First-principles data

Ge₂MnSe₄, nanosheet
functional: DFT-PBEsol
remark: doubtful
electron work function: 5.2 eV

titanium monosulfide (TiS) [P-6m2, no. 187]
functional: MACE-MPA-0 (machine-learned potential)
energy relative to the R-3m phase: -64.58 meV atom⁻¹

Pb₂ZrSnO₆ [P4mm, no. 99]
functional: DFT-PBE
formation energy: -1.9 eV per atom

PbSb₂Te₄, nanosheet
functional: DFT (LDA)
calculated direct gap E_g,dir: 0.985 eV

Hf₄CN₃ [Pm-3m, no. 221], +1% biaxial strain in the (001) plane
functional: DFT (LDA)
electronic DOS in a window of about ±0.2 eV centered on the Fermi energy: 0.275 states/eV per atom

TaNb₅C₆ [P-6, no. 174], +2% biaxial strain in the (0001) plane, other dimensions held
functional: DFT-PBEsol
electronic DOS in a window of about ±0.4 eV centered on the Fermi energy: 0.568 states/eV per atom
E(ε) − E(0): 15.29 meV atom⁻¹
direction-averaged in-plane stress σ_ip (positive for tension): 9.941 GPa

ordered Ba₀.₅Sr₀.₅PbO₃ [P4/mmm, no. 123]
functional: DFT-PBE
volume: 16 Å³/atom

Mg₁₀GaBi [C2, no. 5]
functional: SevenNet-0 (machine-learned potential)
remark: without LO-TO splitting
ω_max(Γ): 217 1/cm

Na₂MnVO₄ [C2/m, no. 12]
functional: PBE+U
net magnetization: 0.8 μB/atom

V2C [Fd-3m]
functional: DFT (r2SCAN)
remark: doubtful: the cell is unstable against strain in DFT
second-order elastic constant C11: 75.88 GPa
second-order elastic constant C12: 287.1 GPa
second-order elastic constant C44: 42.47 GPa

Ba₂ScSbO₆ [P4/mmm, no. 123], P4/mmm order with 67% unlike pairs
functional: DFT (r2SCAN)
calculated band gap E_g: 3.3 eV
measured: Ba2ScSbO6 (Fm-3m): band gap = 4.2 eV (powder, diffuse reflectance)

ordered Sc₀.₅In₀.₅N [R-3m, no. 166]
functional: PW91
remark: doubtful
electron effective mass m*: 0.21 m_0

Pb2ZrHfO6 [Pmm2]
functional: DFT-PBEsol
formation energy: -2.6 eV per atom

TiIrO₄ [Cmmm, no. 65], +3.6% shear strain between [010] and [100]
functional: PW91
calculated band gap E_g: 0.0 eV

ordered Ba₀.₅Sr₀.₅Hf₀.₅Ti₀.₅O₃ [F-43m, no. 216], -2.25% biaxial strain in the (001) plane
functional: DFT-PBEsol
lowest optical-branch frequency at the BZ center (negative for an imaginary mode): -129.7 1/cm
average high-frequency dielectric constant: 5.365
n_avg (long-wavelength limit, mean over directions): 2.316
birefringence (n_e − n_o): -0.027

Ti₄CN₃ [P4/mmm, no. 123], +2% uniaxial strain along [001]
functional: DFT-PBEsol
electronic DOS in a window of about ±0.2 eV centered on the Fermi energy: 0.402 states/eV per atom

CsCoNiF₆ [Imma, no. 74]
functional: PBE+U
volume: 16 Å³/atom

ordered Zr₀.₅Ti₀.₅N [P3m1, no. 156], +1% biaxial strain in the (0001) plane
functional: DFT (LDA)
volume: 10 Å³/atom

Zr3NbC4 [R-3m]
functional: DFT-PBE
electronic DOS in a window of about ±0.2 eV centered on the Fermi energy: 0.272 states/eV per atom

ruthenium(III) bromide (RuBr₃) [P6₃/mcm, no. 193]
functional: DFT (LDA)
electronic DOS in a window of about ±0.2 eV centered on the Fermi energy: 0.655 states/eV per atom

Si₂CGe [R3m, no. 160], +1% uniaxial strain along [0001], other dimensions held
functional: MACE-MPA-0 (machine-learned potential)
remark: doubtful: it relaxed to a cell whose proportions differ from the given one's by over 8%
E(ε) − E(0): 1.007 meV atom⁻¹
uniaxial stress σ (positive in tension): 2.103 GPa

chromium monosilicide (CrSi) [P6₃/mmc, no. 194], spins alternating (0001) planes
functional: hybrid DFT (HSE06)
calculated band gap E_g: 0.0 eV
measured: CrSi (P213): band gap = 0 eV (metallic, no gap)

CdZn₂Sb₂ [P-3m1, no. 164]
functional: DFT (r2SCAN)
electronic DOS in a window of about ±0.2 eV centered on the Fermi energy: 0.226 states/eV per atom

BaHfInGe₂ [Cmmm, no. 65]
functional: DFT-PBEsol
electronic DOS in a window of about ±0.2 eV centered on the Fermi energy: 0.387 states/eV per atom

antiperovskite Sr3PbO [Pm-3m]
functional: DFT-PBEsol
longitudinal wave velocity of the polycrystalline aggregate: 4.018 km/s
v_t (polycrystal): 2.510 km/s
Debye temperature from elastic constants: 274.7 K

TiWCr₂C₂ [P4mm, no. 99]
functional: DFT-PBE
electronic DOS in a window of about ±0.2 eV centered on the Fermi energy: 0.603 states/eV per atom

ordered CuCoAs₀.₅Sb₀.₅ [P4mm, no. 99], +1.5% uniaxial strain along [110]
functional: DFT (LDA)
electronic DOS in a window of about ±0.2 eV centered on the Fermi energy: 0.821 states/eV per atom
near-E_F spin polarization: 11.69 %
maximum spin magnetic moment on a single atom: 0.191 Bohr magnetons

PbGe [F-43m, no. 216]
functional: DFT-PBEsol
volume: 31 Å³/atom

NaLaZr2O6 [Cmmm]
functional: PBEsol+U
electron effective mass m*: 0.67 m_0

ZnSiSb₂ [R3m, no. 160]
functional: revPBE
calculated band gap E_g: 0.0 eV

monoclinic sodium hydroxide [P2₁/m, no. 11], +0.75% biaxial strain in the (010) plane
functional: DFT (r2SCAN)
remark: doubtful
harmonic mean of the directional hole effective masses: 1.458 m_0

ordered Bi₂S₁.₅Te₁.₅ [P2/m, no. 10]
functional: PBE+D3(BJ)
volume: 30 Å³/atom